First-principles data

- rhombohedral BiAlO3 in R3c, +2.4% (11-20) biaxial strain: r²SCAN volume 11.6 Å³/atom
- rhombohedral Be3ZnS3Te in R3m: r²SCAN+rVV10 volume 17.5 Å³/atom
- cubic TiRhAs in F-43m: r²SCAN volume 16.8 Å³/atom [measured: TiRhAs (Pnma): volume = 14.88 Å³/atom (diffraction)]
- orthorhombic K2Na2HfTe4 in C222: rev-vdW-DF2 volume 40.3 Å³/atom
- Cd2HgZnS4 in R3m, +2% uniaxial strain along [1-100]: PET-OMat-S (machine-learned potential) volume 25.0 Å³/atom
- triclinic SnPb2O4 in P1: r²SCAN+rVV10 volume 17.6 Å³/atom
- rhombohedral In4Ga3P3As4 in R3m: HSE volume 24.9 Å³/atom
- orthorhombic MgHg2Zn2Te5 in Imm2: PET-OMAD-S (machine-learned potential) volume 31.6 Å³/atom
- LiAgRuH6 in P-6m2: GGA-PBEsol volume 10.0 Å³/atom
- orthorhombic Pb2SnSTe2 in Imm2: HSE volume 31.3 Å³/atom
- corundum-type V2O3 in R-3c, +2.4% uniaxial strain along [0001]: r²SCAN volume 10.1 Å³/atom [measured: unstrained V2O3 (R-3c): volume = 9.91 Å³/atom (diffraction)]
- monoclinic Rb2AuAgSe2 in C2/m: GGA-PBEsol volume 35.3 Å³/atom
- tetragonal LiTi2As3 in P-4m2: DFT-LDA volume 15.5 Å³/atom
- hexagonal Zr2BTe in P6_3/mmc: DFT-LDA volume 18.4 Å³/atom
- rhombohedral RbAlIn2I6 in R3: HSE volume 45.7 Å³/atom
- Tl3TaSe4 in I-43m: WC volume 29.6 Å³/atom
- orthorhombic LaPt2Zn2 in Fmmm: PET-MAD-S 1.6 (machine-learned potential) volume 19.4 Å³/atom
- Ruddlesden–Popper Cs2PbCl2I2: PET-OMAD-S (machine-learned potential) volume 42.6 Å³/atom
- LiInS2 in P-3m1: SevenNet-0 (machine-learned potential) volume 19.4 Å³/atom [measured: LiInS2 (Pna21): volume = 22.43 Å³/atom (diffraction)]
- tetragonal Hf2Sn in I4/mmm: r²SCAN+rVV10 volume 21.4 Å³/atom
- trigonal CdZn5S4Se2 in P3m1: r²SCAN volume 21.5 Å³/atom
- CuZr2N in R-3m: r²SCAN volume 15.3 Å³/atom
- tetragonal Tl2CaGeS4 in I-42m: TPSSh volume 25.4 Å³/atom
- orthorhombic Ba2Mn2FeCoP4 in C222: MS0 (remark: doubtful: a missing or small moment may come from starting with too little spin, or none) volume 17.9 Å³/atom